DFT results

GGA-PBE gives Li2TaVO6 (P4/m) a ρ of 5.316 g/cc, a mean nearest-neighbor separation of 1.987 angstrom, a unit-cell parameter a of 5.260 angstrom, a unit-cell edge length c of 3.858 angstrom and a mean distance between the vanadium site and the 6 closest atoms of 1.895 angstrom.
GGA-PBEsol predicts that Al3GaO6 (R-3) (R-3 order with 29% unlike pairs) has a ρ of 4.620 g/cc, a mean nearest-neighbor separation of 1.870 angstrom, a unit-cell parameter a of 4.832 angstrom and a unit-cell edge length c of 26.30 angstrom.
PBE+D3(BJ) gives ordered WS0.75Se1.25 (P3m1) (P3m1-type order, 10% pairs of dissimilar atoms) a ρ of 8.974 g/cc, a mean nearest-neighbor separation of 2.483 angstrom, a unit-cell parameter a of 3.231 angstrom and a unit-cell edge length c of 25.10 angstrom.
r²SCAN gives ZnSbS (Pnma) a ρ of 4.658 g/cc, a mean nearest-neighbor separation of 2.440 angstrom, a unit-cell parameter a of 13.40 angstrom, a lattice parameter b of 3.928 angstrom, a unit-cell edge length c of 5.939 angstrom and a mean distance between the antimony site and the 4 closest atoms of 2.859 angstrom.
GGA-PBEsol predicts that Ca2ScNbO6 (P4/mmm) has a ρ of 4.101 g/cc, a mean nearest-neighbor separation of 2.096 angstrom, a unit-cell parameter a of 3.983 angstrom, a unit-cell edge length c of 8.017 angstrom and a mean distance between the calcium site and the 12 closest atoms of 2.837 angstrom.
GGA-PBEsol gives TaNb3As2Bi2 (Cm) a ρ of 10.82 g/cc, a mean nearest-neighbor separation of 2.656 angstrom, a unit-cell parameter a of 12.41 angstrom, a lattice parameter b of 3.589 angstrom, a unit-cell edge length c of 7.375 angstrom and a lattice angle β of the conventional cell of 106.3 deg.
Experimentally, InSbSe3 (α, orthorhombic) has a density of 6.07 g/cm³. GGA-PBEsol predicts that InSbSe3 (R3m) has a ρ of 6.482 g/cc, a mean nearest-neighbor separation of 2.772 angstrom, a unit-cell parameter a of 4.035 angstrom, a unit-cell edge length c of 25.81 angstrom and a mean distance between the indium site and the 3 closest atoms of 2.727 angstrom.
GGA-PBEsol predicts that PtNi5 (P-3m1) has a ρ of 11.81 g/cc, a mean nearest-neighbor separation of 2.454 angstrom, a unit-cell parameter a of 2.557 angstrom, a unit-cell edge length c of 12.13 angstrom and a mean distance between the nickel site and the 12 closest atoms of 2.517 angstrom.
When KInTe2 (I4/mcm) is measured, a = 8.598, c = 7.312 Å (296 K, diffraction). GGA-PBEsol gives KInTe2 (I4/mcm) a ρ of 5.097 g/cc, a mean nearest-neighbor separation of 3.028 angstrom, a unit-cell parameter a of 8.561 angstrom, a unit-cell edge length c of 7.274 angstrom and a mean distance between the potassium site and the 10 closest atoms of 3.636 angstrom.
GGA-PBEsol gives WRe2 (Fmmm) a ρ of 20.51 g/cc, a mean nearest-neighbor separation of 2.688 angstrom, a unit-cell parameter a of 3.114 angstrom, a lattice parameter b of 4.395 angstrom, a unit-cell edge length c of 13.16 angstrom and a mean distance between the rhenium site and the 8 closest atoms of 2.691 angstrom.
GGA-PBE gives MgZn2O3 (Cm) a ρ of 4.561 g/cc, a mean nearest-neighbor separation of 1.995 angstrom, a unit-cell parameter a of 17.08 angstrom, a lattice parameter b of 3.298 angstrom, a unit-cell edge length c of 5.250 angstrom and a lattice angle β of the conventional cell of 90.00 deg.
GGA-PBE predicts that Ru2PtNi9 (P4/mmm) has a ρ of 10.74 g/cc, a mean nearest-neighbor separation of 2.536 angstrom, a unit-cell parameter a of 3.636 angstrom, a unit-cell edge length c of 10.82 angstrom and a mean distance between the ruthenium site and the 12 closest atoms of 2.551 angstrom.
GGA-PBEsol gives Tl2NiPbTe4 (I-42m) a ρ of 8.745 g/cc, a mean nearest-neighbor separation of 2.734 angstrom, a unit-cell parameter a of 8.294 angstrom, a unit-cell edge length c of 6.543 angstrom and a mean distance between the lead site and the 4 closest atoms of 3.177 angstrom.
GGA-PBEsol predicts that K2NiF4-type Sr2HfO4 has a ρ of 6.612 g/cc, a mean nearest-neighbor separation of 2.149 angstrom, a unit-cell parameter a of 4.070 angstrom and a unit-cell edge length c of 12.67 angstrom.
r²SCAN predicts that Ca3In (Fm-3m) (-2% isotropic strain within the (001) plane) has a ρ of 3.035 g/cc, a mean nearest-neighbor separation of 3.471 angstrom, a min. Ca–1NN distance of 3.471 angstrom, a distance from calcium to the furthest atom in its first coordination sphere of 3.471 angstrom and a strain along the (001) plane normal of 2.695 %.
GGA-PBE gives Ga2In3BN6 (Cm) a ρ of 6.297 g/cc, a mean nearest-neighbor separation of 1.890 angstrom, a unit-cell parameter a of 12.31 angstrom, a lattice parameter b of 3.313 angstrom, a unit-cell edge length c of 7.732 angstrom and a lattice angle β of the conventional cell of 104.6 deg.
GGA-PBEsol predicts that ErNbMo4 (F-43m) (-1% [110] uniaxial strain) has a ρ of 10.10 g/cc, a mean nearest-neighbor separation of 2.792 angstrom, a min. Nb–1NN distance of 3.092 angstrom, a distance from niobium to the furthest atom in its first coordination sphere of 3.265 angstrom and an average transverse strain of 0.461 %.
GGA-PBE gives LiSrLaHf3O9 (P3m1) a ρ of 7.175 g/cc, a mean nearest-neighbor separation of 2.107 angstrom, a unit-cell parameter a of 5.804 angstrom, a unit-cell edge length c of 7.243 angstrom and a mean distance between the hafnium site and the 6 closest atoms of 2.075 angstrom.
LDA gives ordered Rb0.5Li0.5PbCl3 (P4/mmm) a ρ of 3.594 g/cc, a mean nearest-neighbor separation of 2.972 angstrom, a unit-cell parameter a of 5.493 angstrom, a unit-cell edge length c of 11.02 angstrom and a mean distance between the rubidium site and the 12 closest atoms of 3.913 angstrom.
PBE+D3(BJ) predicts that AlNbP2Cl2 (P2/m) has a ρ of 3.682 g/cc, a mean nearest-neighbor separation of 2.470 angstrom, a unit-cell parameter a of 5.967 angstrom, a lattice parameter b of 2.976 angstrom, a unit-cell edge length c of 6.471 angstrom and a lattice angle β of the conventional cell of 97.19 deg.
GGA-PBE gives HgBe2SeTe2 (I-4m2) a ρ of 6.143 g/cc, a mean nearest-neighbor separation of 2.467 angstrom, a unit-cell parameter a of 4.072 angstrom, a unit-cell edge length c of 18.02 angstrom and a mean distance between the beryllium site and the 4 closest atoms of 2.406 angstrom.
GGA-PBE gives InGaBi2 (P-4m2) a ρ of 6.792 g/cc, a mean nearest-neighbor separation of 2.852 angstrom, a unit-cell parameter a of 4.698 angstrom, a unit-cell edge length c of 6.675 angstrom and a mean distance between the bismuth site and the 4 closest atoms of 2.883 angstrom.
GGA-PBE predicts that Sc4BN5 (R-3m) has a ρ of 4.194 g/cc, a mean nearest-neighbor separation of 2.160 angstrom, a unit-cell parameter a of 3.103 angstrom, a unit-cell edge length c of 37.14 angstrom and a mean distance between the boron site and the 6 closest atoms of 2.025 angstrom.
Measurements on SnS2 (P-3m1) find a density of 4.5 g/cm³ (berndtite, synthetic) and a = 3.644 Å (CdI2 type, single crystal). PBE+D3(BJ) gives 2H-tin disulfide a ρ of 4.494 g/cc, a mean nearest-neighbor separation of 2.582 angstrom, a unit-cell parameter a of 3.667 angstrom, a unit-cell edge length c of 5.800 angstrom and a d_min(Sn–any atom) of 2.582 angstrom.